Crystal  Symmetry  System  Theory  Result  experiment
ScB3N4  No. 38  -  MS1  volume 8.1 Å³/atom  -
ScNb2O6  P21  -  r²SCAN  formation energy -3.18 eV/atom  -
Cu2ZnPbS2Se2  Fmm2  -  LDA  density of states within about 0.2 eV of the Fermi level 0.279 states/eV per atom  -
cupric oxide  No. 131  (110) biaxial strain, ε = +2.25%  PET-OMAD-S (machine-learned potential)  volume 10.7 Å³/atom  unstrained CuO (C2/c): volume = 9.85 Å³/atom (diffraction)
BiVF6  No. 225  -  v2-sregTM  spin polarisation near the Fermi level 100 %; largest spin moment on one atom 1.842 μB  -
hafnium dodecaboride  No. 225  -  r²SCAN  Poisson's ratio (Hill average) 0.160; longitudinal speed of sound in a polycrystal 10.17 km/s; transverse speed of sound in a polycrystal 6.473 km/s; elastic Debye temperature 1073 K  -
manganese selenide  No. 194  fixed MnTe cell  PBEsol  largest spin moment on one atom 4.057 μB  -
Ge3Si2C  P3m1  -  PET-OMAD-S (machine-learned potential)  bulk modulus 91 GPa  -